DFT results

1. SnSi4O9 in C2, at 4.5 GPa: evGW0@r2SCAN computed band gap 5.48 eV
2. α-Co in P6<sub>3</sub>/mmc, No. 194, moments aligned ↑↑↓↓: DFT-PBEsol mean distance to the nearest neighbour 2.435 Å
3. cubic NaSrTiNbO<sub>6</sub> in F-43m, No. 216: BEEF-vdW formation energy -2.88 eV per atom
4. Ag2InF5 in Cmcm, +1% biaxial strain in the (010) plane, other dimensions held: DFT-r2SCAN computed band gap 1.51 eV
5. cubic TiIrCoCu in F-43m, No. 216: DFT-PBEsol density of states within about 0.2 eV of the Fermi level 1.147 states/eV per atom, mean Fermi velocity 2.089 10⁵ m/s, largest spin moment on one atom 0.514 μB
6. rhombohedral Sb<sub>2</sub>Se<sub>3</sub>: DFT-r2SCAN (remark: doubtful: it includes the strain energy of another functional's geometry) formation energy -0.26 eV per atom [lab value: Sb2Se3 (Pnma): formation enthalpy = -127.7 kJ/mol, or -0.2647 eV/atom (298 K)]
7. tetragonal MnNi<sub>2</sub>Al<sub>3</sub> in P4/mmm, No. 123: DFT-PBEsol reflectance at 589 nm 49.61 %, refractive index at 589 nm 2.466, extinction coefficient at 589 nm 2.750, refractive index at 193 nm 1.799, extinction coefficient at 193 nm 2.401
8. tetragonal BaCu<sub>2</sub>O<sub>2</sub> in I4<sub>1</sub>/amd, No. 141, +2% [100] uniaxial strain, lateral dimensions fixed: optB88-vdW hole mass (harmonic mean over directions) 0.951 m_e
9. tetragonal CaCrRh<sub>2</sub> in P4/mmm, No. 123, pressure: 12 GPa: DFT-r2SCAN density of states within about 0.2 eV of the Fermi level 0.600 states/eV per atom, mean Fermi velocity 4.344 10⁵ m/s, spin polarisation near the Fermi level 27.20 %, largest spin moment on one atom 2.482 μB
10. tetragonal ScZnBi in I4/mmm, No. 139: r2SCAN-L formation energy -0.33 eV per atom
11. Cd4S3Se in Pc: DFT-HSE06 density 4.915 g/cm³, mean distance to the nearest neighbour 2.561 Å, lattice constant a 6.856 Å, lattice constant b 8.435 Å, lattice constant c 7.300 Å, β of the conventional cell 90.00 °
12. monoclinic CuZnP<sub>2</sub>O<sub>7</sub> in C2, No. 5: DFT-r2SCAN lattice constant a 6.694 Å, lattice constant b 8.202 Å, lattice constant c 4.534 Å, density 4.231 g/cm³, mean distance to the nearest neighbour 1.603 Å
13. monoclinic Y<sub>5</sub>ScSb<sub>6</sub> in C2/m, No. 12, +1.5% biaxial strain parallel to (001): DFT-PBEsol volume 28.3 Å³ per atom
14. cubic Ta<sub>7</sub>Fe in Im-3m, No. 229: PET-OMat-S (machine-learned potential) lowest optical phonon at the zone centre (negative if imaginary) 64.36 cm⁻¹
15. monoclinic Ag<sub>2</sub>ZnSnSe<sub>3</sub>Te in Cm, No. 8: MACE-MPA-0+D3(BJ) (machine-learned potential) bulk modulus 48 GPa
16. orthorhombic Cu<sub>2</sub>CoI<sub>4</sub> in Fmm2, No. 42, +2.25% biaxial strain parallel to (001): HLE16 net magnetic moment 0.00 μB per atom
17. MoCoNiSi6 in Imm2: MACE-MPA-0 (machine-learned potential) lowest optical phonon at the zone centre (negative if imaginary) 129.8 cm⁻¹
18. monoclinic HfZrO<sub>6</sub> in Pm, No. 6: HSE06+BSE binding energy of the lowest direct exciton 2.420 eV, reflectance at 589 nm 11.31 %, refractive index at 589 nm 2.014
19. tetragonal Fr<sub>2</sub>AsOF<sub>5</sub> in I4mm, No. 107, -2.4% [110] uniaxial strain: DFT-PBEsol mean electron effective mass 0.75 electron masses
20. hexagonal Mg<sub>2</sub>In<sub>2</sub>O<sub>5</sub> in P6<sub>3</sub>/mmc, No. 194: RS-DDH onset of strong absorption (10 per μm) 4.690 eV, reflectance at 589 nm 8.139 %, refractive index at 589 nm 1.798, extinction coefficient at 589 nm 0.000, refractive index at 193 nm 1.901, extinction coefficient at 193 nm 0.434
21. orthorhombic AgSbS<sub>2</sub> in Pnma, No. 62: TASK computed band gap 2.05 eV [lab value: AgSbS2 (miargyrite, monoclinic, Cc): band gap = 1.72 eV (powder, diffuse reflectance spectroscopy)]
22. Zr2RuGe2 in P4/mbm, +1% uniaxial strain along [110]: HSEsol computed band gap 0.00 eV
23. PtPdLiGa in P4mm: optB86b-vdW density of states within about 0.2 eV of the Fermi level 0.289 states/eV per atom, mean Fermi velocity 6.762 10⁵ m/s
24. trigonal InYAl<sub>2</sub>N<sub>4</sub> in P3m1, No. 156, -3% biaxial strain parallel to (0001): DFT-PBEsol strain normal to the (0001) plane 2.273 %